First-principles data

Calculations on TaGe₂ in P6₂22 with DFT (PBEsol) yield a near-Fermi-level density of states (DOS, window half-width ≈ 0.2 eV) of 0.380 states/eV per atom.

Calculations on vacancy-ordered double perovskite Rb₂SnBr₆ in Fm3̄m (constrained to the K₂SnBr₆ lattice) with HSE06@PBE yield a computed minimum direct band gap of 2.130 eV.

With rVV10, we obtain for HfPtSe₂Te₂ in P2/m a formation energy per atom of -0.6 eV/atom.

With MACE-MPA-0+D3(BJ) (machine-learned potential), we obtain for ZnGa₆SiN₈ in Pm a minimum optical phonon frequency ω_min at the Γ point (imaginary modes negative) of 100.0 cm^-1.

Calculations on beta-Ge3N4 in P63/m (+1.6% uniaxial strain along [0001], other dimensions held) with DFT (PBE) (remark: without LO-TO splitting) yield an ω_max(Γ) of 848 cm^-1. In the lab, unstrained Ge3N4 (Fd-3m) shows a highest zone-centre phonon of 856 cm⁻¹ (powder, Raman spectroscopy).

With MEAM (force field), we obtain for rock-salt TiN ([110] axis strained by +1.5%, remaining dimensions unchanged) (remark: without LO-TO splitting) an ω_max(Γ) of 484 cm^-1.

Calculations on InScAl2N4 in R-3m with PET-OMat-S (machine-learned potential) yield an isotropic shear modulus μ (Hill approximation) of 135.3 GPa, a Young's modulus E in the Hill approximation of 332.1 GPa, an elastic stiffness coefficient c11 of 417.7 GPa, an elastic stiffness coefficient c12 of 125.0 GPa, an elastic stiffness coefficient c13 of 73.76 GPa and an elastic stiffness coefficient c33 of 446.4 GPa.

Calculations on CoZnO3 in R-3 (-1% uniaxial strain along [0001]) with DFT (PBEsol) yield a cell volume per atom of 9 A^3/atom.

Calculations on ordered W₀.₅Mo₀.₅S₂ in P6̄m2 with DFT (LDA) yield an average high-frequency dielectric constant of 12.41 and a static refractive index n(0) averaged over directions of 3.522.

With rev-vdW-DF2, we obtain for WRe₃O₁₂ in Pmm2 a cell volume per atom of 12 A^3/atom.

With DFT (PBE), we obtain for Au₂P₃ in C2/m a cell volume per atom of 20 A^3/atom. Experimentally, it has a volume of 18.77 Å³/atom (diffraction).

Calculations on BAs in P6̄m2 with DFT (LDA) yield a cell volume per atom of 18 A^3/atom. In experiments on BAs (F-43m), the volume is 13.63 Å³/atom (diffraction).

Calculations on CoAgAlAs in Pm ((001)-plane biaxial strain: -0.75%) with DFT (PBE) yield a computed bandgap energy of 0.0 eV.

Calculations on Zr2GeSiO8 in I-4 (-1.6% uniaxial strain along [100]) with DFT (PBE) yield a cell parameter along the c axis of 10.71 angstrom, a density of 5.487 g/cm3, a mean NN distance of 1.796 angstrom, a minimum first-shell coordination distance d_min of Si of 1.669 angstrom, a longest center-to-vertex distance in the Si coordination polyhedron of 1.673 angstrom and a mean transverse strain ε_trans of 0.548 %.

With PET-MAD-S 1.6 (machine-learned potential), we obtain for KAsTe₂ in P4/mbm an isotropic shear modulus μ (Hill approximation) of 8.39 GPa, a Young's modulus E in the Hill approximation of 21.55 GPa, an elastic stiffness coefficient c11 of 21.87 GPa, an elastic stiffness coefficient c12 of 12.61 GPa, an elastic stiffness coefficient c13 of 7.26 GPa and an elastic stiffness coefficient c33 of 61.06 GPa.

With PET-OMat-S (machine-learned potential), we obtain for Ti₂TaRh₆Pt₃ in Pmm2 a minimum optical phonon frequency ω_min at the Γ point (imaginary modes negative) of 81.64 cm^-1.